{"formula": "Rb3Au3Sb2", "sg": "No. 166", "xc": "r2SCAN", "calculated Kane energy of the transition across the least direct gap [eV]": 0.26}
{"formula": "half-Heusler HfRhSb", "sg": "No. 216", "xc": "r2SCAN", "density-of-states mass of the electrons [mₑ]": 3.45, "electron mass in the lightest direction [mₑ]": 1.29, "electron mass in the heaviest direction [mₑ]": 1.29, "electrons' distance to the next band at their edge [eV]": 0.43, "density-of-states mass of the holes [mₑ]": 1.69, "hole mass in the lightest direction [mₑ]": 0.50}
{"formula": "Ca3In2Si3O12 garnet", "xc": "r2SCAN", "electronic permittivity": 3.23, "lowest optical vibration at Γ [cm⁻¹]": 96, "highest vibration at Γ, with the longitudinal shift [cm⁻¹]": 984}
{"formula": "GeNb2Te4", "sg": "No. 14", "case": "orbitals: Ge Nb Te", "xc": "r2SCAN+rVV10", "calculated excess of a free layer's least direct gap over its band gap [eV]": 0.09, "depth of a free layer's highest filled level below the vacuum's [eV]": 4.84, "step in the vacuum level across a free layer [eV]": 0.00, "calculated excess of a free layer's band gap over the crystal's [eV]": 0.47, "net moment of a free layer [μB per nm²]": 0}
{"formula": "Pr2MgAu4Hg2", "sg": "No. 166", "xc": "PBEsol, at 300 K with vibrations", "volume at 300 K with vibrations by PBEsol [Å³ per atom]": 22.42}
{"formula": "CaSnF6", "sg": "R-3", "xc": "r2SCAN", "density [g/cm³]": 3.32, "energy above competing phases [meV/atom]": -90, "cohesive energy [eV/atom]": 4.65}
{"formula": "LiB", "sg": "No. 194", "xc": "PBEsol", "phonon-limited resistivity at 300 K along the best direction [μΩ cm]": 5.23, "ratio of the highest to the lowest resistivity by direction": 8.67, "phonon-limited resistivity at 77 K by Ziman's formula [μΩ cm]": 1.28, "rise of the phonon-limited resistivity with temperature at 300 K [% per K]": 0.42, "Drude lifetime of the electrons at 300 K [fs]": 16.7, "plasma energy in PBEsol [eV]": 4.79}
{"formula": "antifluorite Li2S", "xc": "r2SCAN", "volume [Å³/atom]": 15.4, "measured": "volume = 15.62 Å³/atom (diffraction)"}
{"formula": "NaIn2Cl3", "sg": "No. 65", "xc": "r2SCAN+rVV10", "net magnetic moment [μB/atom]": 0.00}
{"formula": "CsBrF6", "sg": "No. 148", "xc": "r2SCAN, of the electrons alone, at long wavelengths", "refractive index": 1.541, "birefringence": 0.019}
{"formula": "PCl3", "sg": "R-3", "xc": "r2SCAN+D4", "volume [Å³/atom]": 30.1}
{"formula": "In4GeSiS4", "sg": "P3m1", "xc": "HSE06", "formation energy [eV/atom]": -0.50}
{"formula": "InSb5", "sg": "No. 164", "xc": "r2SCAN+rVV10", "volume [Å³/atom]": 28.6}
{"formula": "CsCaICl2", "sg": "No. 63", "xc": "DD-RSH-CAM with spin-orbit coupling", "calculated excess of the least direct gap over the band gap by DD-RSH-CAM [eV]": 0.00}
{"formula": "KSr2Nb3O10", "sg": "No. 63", "xc": "r2SCAN", "density [g/cm³]": 4.68, "energy above competing phases [meV/atom]": 5, "cohesive energy [eV/atom]": 6.32}
{"formula": "Cs2LaAcO4", "sg": "No. 164", "xc": "GW (G0W0 from r2SCAN)", "calculated band gap [eV]": 4.70}